First-principles data

TaZn2 [P63/mmc]; PBE; volume per atom 15.0 Å^3/atom
tetragonal bismuth chloride oxide [P4/nmm, #129]; PET-MAD-S 1.6+D3(BJ) (machine-learned potential); volume per atom 18.5 Å^3/atom; vs expt.: volume = 18.52 Å³/atom (diffraction)
LaNdH6 [R-3m, #166], -1% uniaxial deformation along [11-20]; PBE; total magnetic moment per atom 0.39 μB/atom
ordered GaTe0.5Se0.5 [P-6m2, #187], pressure: 2 GPa; PET-OMat-S+D3(BJ) (machine-learned potential) (remark: without LO-TO splitting); highest phonon wavenumber at q = 0 (without LO–TO splitting) 300 cm⁻¹